DFT results

With DFT-LDA, we obtain for L11 NiCu an electronic DOS in a window of about ±0.2 eV centered on the Fermi energy of 0.844 states/eV per atom and an average vF of 3.527 10⁵ m/s.
With GGA-PBEsol, we obtain for HfWO4 (I-4m2) (at the lattice parameters of HfTiO4) an electronic DOS in a window of about ±0.2 eV centered on the Fermi energy of 0.515 states/eV per atom.
Calculations on Pd2Si (Fm-3m) (+0.5% biaxial strain in the (001) plane) with GGA-PBE yield an electronic DOS in a window of about ±0.2 eV centered on the Fermi energy of 0.553 states/eV per atom, an average vF of 5.852 10⁵ m/s, an elastic strain energy of -0.957 meV per atom and an average in-plane normal stress (+ tensile, − compressive) of -0.882 GPa.
Calculations on MoCo2 (Fd-3m) (+1.5% uniaxial strain along [001]) with BLYP yield an electronic DOS in a window of about ±0.2 eV centered on the Fermi energy of 1.661 states/eV per atom, a spin polarisation of the electronic states near the Fermi level of -20.54 % and a maximum spin magnetic moment on a single atom of 0.589 Bohr magnetons.
With r2SCAN+rVV10, we obtain for InAuB2C2 (P-3m1) (remark: doubtful: it relaxed to a cell whose proportions differ from the given one's by over 8%) an electronic DOS in a window of about ±0.2 eV centered on the Fermi energy of 0.189 states/eV per atom.
With r²SCAN, we obtain for bcc tin an electronic DOS in a window of about ±0.2 eV centered on the Fermi energy of 0.559 states/eV per atom, an average vF of 15.39 10⁵ m/s and a total-energy difference E − E_P63/mmc of 225.8 meV per atom.
With r²SCAN, we obtain for Ni3Pd (Fm-3m) an electronic DOS in a window of about ±0.2 eV centered on the Fermi energy of 1.026 states/eV per atom, an average vF of 3.606 10⁵ m/s, a spin polarisation of the electronic states near the Fermi level of -72.71 % and a maximum spin magnetic moment on a single atom of 0.813 Bohr magnetons.
Calculations on a sheet of TiVO4 (+1.5% in-plane uniaxial strain perpendicular to the shortest lattice vector, other dimensions fixed) with GGA-PBEsol yield an electronic DOS in a window of about ±0.2 eV centered on the Fermi energy of 0.535 states/eV per atom, a spin polarisation of the electronic states near the Fermi level of 99.80 %, a maximum spin magnetic moment on a single atom of 0.944 Bohr magnetons, an elastic strain energy of 2.282 meV per atom and an in-plane uniaxial stress (+ tensile, − compressive) of 2.174 N/m.
With LAK, we obtain for AuIn4 (Ccce) an electronic DOS in a window of about ±0.2 eV centered on the Fermi energy of 0.368 states/eV per atom.
Calculations on IrNiSi (F-43m) with DFT-LDA yield an electronic DOS in a window of about ±0.2 eV centered on the Fermi energy of 0.773 states/eV per atom and an average vF of 3.764 10⁵ m/s.
With GGA-PBEsol, we obtain for Fe2Pt3Pd3 (P4mm) (-2.25% biaxial strain in the (001) plane) an electronic DOS in a window of about ±0.2 eV centered on the Fermi energy of 0.916 states/eV per atom, a spin polarisation of the electronic states near the Fermi level of -35.68 % and a maximum spin magnetic moment on a single atom of 3.356 Bohr magnetons.
With GGA-PBE, we obtain for Zr2VRu3Si3 (Amm2) (+1.8% [100]/[010] shear strain) an electronic DOS in a window of about ±0.2 eV centered on the Fermi energy of 0.624 states/eV per atom, a spin polarisation of the electronic states near the Fermi level of 21.52 %, an elastic strain energy of 1.876 meV per atom and a shear stress of 2.184 GPa.
With GGA-PBEsol, we obtain for CrTiNbN3 (P3m1) ((11-20) plane strained biaxially by +2%) an electronic DOS in a window of about ±0.2 eV centered on the Fermi energy of 0.409 states/eV per atom, a spin polarisation of the electronic states near the Fermi level of -7.42 %, a maximum spin magnetic moment on a single atom of 2.323 Bohr magnetons, an elastic strain energy of 12.05 meV per atom and an average in-plane normal stress (+ tensile, − compressive) of 10.14 GPa.
With GGA-PBEsol, we obtain for NiFe (Pmmn) (+2% biaxial strain in the (001) plane) an electronic DOS in a window of about ±0.2 eV centered on the Fermi energy of 0.926 states/eV per atom, an average vF of 2.783 10⁵ m/s, a spin polarisation of the electronic states near the Fermi level of -60.49 %, a maximum spin magnetic moment on a single atom of 2.537 Bohr magnetons and an average in-plane normal stress (+ tensile, − compressive) of 7.024 GPa. As measured, unstrained NiFe (alloy, Fm-3m) has an ordered moment of 2.6 μB (for Fe, neutron diffuse scattering).
Calculations on YTaP2Cl2 (P-6m2) (at the lattice parameters of ScTaP2Cl2) with LDA (VWN) yield an electronic DOS in a window of about ±0.2 eV centered on the Fermi energy of 0.665 states/eV per atom.
Calculations on AgHg (Pm-3m) with MS2 yield an electronic DOS in a window of about ±0.2 eV centered on the Fermi energy of 0.258 states/eV per atom and an average vF of 14.32 10⁵ m/s.